Simulation summary

Compound; Symmetry; System; experimental value; Functional; Remark; Result
trigonal Al2LaO6Y; P-3m1, trigonal; -; -; DFT-PBE; -; electron effective mass 0.40 m_e
tetragonal FeMn2Ni; P4/mmm, tetragonal; -; -; DFT-PBE; not the ground state; "density of states within about 0.2 eV of the Fermi level 1.412 states/eV per atom; mean Fermi velocity 2.611 10⁵ m/s; spin polarisation near the Fermi level 25.66 %; largest spin moment on one atom 0.813 μB"
CuSbBr4; P2/m; at 1 GPa; -; DFT (LDA); -; "lattice constant a 6.092 Å; lattice constant b 3.822 Å; lattice constant c 6.562 Å; density 5.494 g/cm³; mean distance to the nearest neighbour 2.589 Å"
orthorhombic antimony selenide (Sb2Se3); Pnma, orthorhombic; uniaxial [001] strain of -4.5%; unstrained Sb2Se3 (orthorhombic, Pnma): smallest direct gap 1.17 eV (298 K); RPBE+D3; -; calculated smallest direct gap 0.690 eV
trigonal AlBaGeH; P3m1, trigonal; -; -; HSE06@PBE; -; calculated band gap 1.1 eV
rhombohedral C5Ta2Ti2V; R-3m, rhombohedral; -; -; PET-OMAD-S (machine-learned potential); -; "elastic constant C44 199.2 GPa; Poisson's ratio (Hill average) 0.240; longitudinal speed of sound in a polycrystal 7.326 km/s; transverse speed of sound in a polycrystal 4.286 km/s; elastic Debye temperature 655.1 K"
cubic nickel (Ni); Fm-3m, cubic; -; C12 147.3 GPa (single crystal, 293 K, adiabatic), C44 118 GPa (fcc, single crystal), ordered moment 0.6 μB (for Ni, reduced to saturation at 0 K); DFT-PBEsol; -; "elastic constant C12 183.7 GPa; elastic constant C44 145.1 GPa; largest spin moment on one atom 0.650 μB"
tetragonal KNb2O6Y; P4/mmm, tetragonal; -; -; MACE-MPA-0 (machine-learned potential); -; formation energy -2.7 eV/atom
3C-SiC; F-43m; +3% uniaxial strain along [110]; -; GFN1-xTB (tight binding); -; "energy relative to the unstrained cell 10.71 meV/atom; uniaxial stress, positive in tension 10.06 GPa"
rhombohedral ClLi4P; R-3m, rhombohedral; -1.5% biaxial strain parallel to (0001); -; DFT-PBEsol; -; "energy relative to the unstrained cell 2.378 meV/atom; mean in-plane stress, positive in tension -1.258 GPa"
InGaPAs; Pm; +2.4% biaxial strain in the (100) plane; -; DFT (LDA); -; calculated band gap 0.3 eV
monoclinic C3GeSi3Sn; Pm, monoclinic; uniaxial [001] strain of +0.75%; -; DFT-r2SCAN; -; "density of states within about 0.4 eV of the Fermi level 0.073 states/eV per atom; energy relative to the unstrained cell 0.699 meV/atom; uniaxial stress, positive in tension 2.171 GPa"
post-perovskite sodium nickel fluoride; -; -; NaNiF3 (phase not stated): saturation moment per atom 0.0118 μB (in a saturating field, 77 K, weak ferromagnetic moment of canted antiferromagnet); WC; -; magnetic moment 0.4 μB/atom
orthorhombic germanium selenide; -; uniaxial [001] strain of -0.75%; "GeSe (orthorhombic alpha-GeSe, Pnma): a = 10.833, b = 3.836, c = 4.395 Å (single crystal, 250.7 K, Pnma setting, single-crystal XRD, on the paper's own axes); unstrained GeSe (orthorhombic, Pnma): density 5.6 g/cm³ (298 K)"; r2SCAN+rVV10; -; "lattice constant a 11.02 Å; lattice constant b 3.815 Å; lattice constant c 4.501 Å; density 5.325 g/cm³; mean distance to the nearest neighbour 2.555 Å; shortest distance from Se to its first shell of neighbours 2.555 Å"
tetragonal As10Fe10NaNd4; I4/m, tetragonal; -; -; DFT-PBE; -; formation energy -0.6 eV/atom
orthorhombic BST50 (BaSrTi2O6); Amm2, orthorhombic; +2% biaxial strain parallel to (001); -; rigid-ion Morse (force field); doubtful; "energy relative to the unstrained cell 10.36 meV/atom; mean in-plane stress, positive in tension 6.464 GPa"
Sr2HfTiO6; I4/m; -; -; PW91; -; volume 13 Å³/atom
LuPtSn2; P4/mmm; -; -; PET-OMat-S (machine-learned potential); -; bulk modulus 97 GPa
orthorhombic AgW; Pmma, orthorhombic; -; -; DFT-PBE; -; volume 17 Å³/atom
hexagonal cesium magnesium bromide (CsMgBr3); P63/mmc, hexagonal; -; -; DFT-PBE; -; "density 3.761 g/cm³; mean distance to the nearest neighbour 2.939 Å; lattice constant a 7.824 Å; lattice constant c 6.611 Å; mean distance from the Mg site to its 6 nearest neighbours 2.695 Å"
orthorhombic KLiO6Ta2; Pmm2, orthorhombic; -; -; DFT (LDA); doubtful; hole mass (harmonic mean over directions) 1.707 m_e
β-Sn; I41/amd; -; volume 27.06 Å³/atom (298 K, diffraction); MACE-MPA-0 (machine-learned potential); -; volume 28 Å³/atom
orthorhombic lanthanum tantalate (LaTaO4); Cmc21, orthorhombic; -; -; RPBE; -; calculated band gap 3.5 eV
β-LiAl; Fd-3m; -; -; revPBE; without LO-TO splitting; highest zone-center phonon 382 cm-1